Calculated properties

AgBi3S6 in P-1 was studied in optPBE-vdW, where its V/N equals 25.5 Å³ per atom.
In6NP2As3 in P3m1, No. 156 was studied in r2SCAN meta-GGA, where its V/N equals 25.3 Å³ per atom.
TiP2O6F2 in P-3m1, No. 164 (under biaxial strain of -0.75% in the (0001) plane) was studied in SevenNet-l3i5+D3(BJ) (machine-learned potential), where its V/N equals 13.0 Å³ per atom.
Within PET-OMat-S (machine-learned potential), ZrNiAuAl in P-3m1, No. 164 is found to have a V/N of 16.8 Å³ per atom.
Mg2CaI6 in C2/m, No. 12 was studied in r²SCAN+rVV10, where its V/N equals 36.5 Å³ per atom.
Within r²SCAN-L, GaAl2P3 in P63mc, No. 186 is found to have a V/N of 20.3 Å³ per atom.
SnHfO3 in Pm-3m, No. 221 was studied in rSCAN, where its V/N equals 14.0 Å³ per atom.
Within r²SCAN+D3(BJ), Bi4As2Se3 in P-3m1 is found to have a V/N of 27.9 Å³ per atom.
Within MACE-MPA-0 (machine-learned potential), SrPb4Se4S in Immm, No. 71 is found to have a V/N of 29.9 Å³ per atom.
TlGa2Al3As6 in P3m1, No. 156 was studied in PBEsol+SOC, where its V/N equals 23.9 Å³ per atom.
MgRuGa in Pmmm, No. 47 (under biaxial strain of +2.4% in the (100) plane) was studied in r2SCAN meta-GGA, where its V/N equals 18.5 Å³ per atom.
coloradoite (HgTe) was studied in r2SCAN meta-GGA, where its V/N equals 35.5 Å³ per atom. Experiment gives it a volume of 33.70 Å³/atom (diffraction).
Within vdW-DF-cx, MgZn3O4 in Cmmm, No. 65 is found to have a V/N of 9.8 Å³ per atom.
Within SOGGA, RhCd2Zn3 in P4/mmm, No. 123 is found to have a V/N of 15.7 Å³ per atom.
Within r2SCAN meta-GGA, TiV2Ru in F-43m, No. 216 (under 9 GPa) is found to have a V/N of 13.3 Å³ per atom.
Within vdW-DF3-opt2, LaIr2Zn2 in I4/mmm, No. 139 is found to have a V/N of 18.4 Å³ per atom.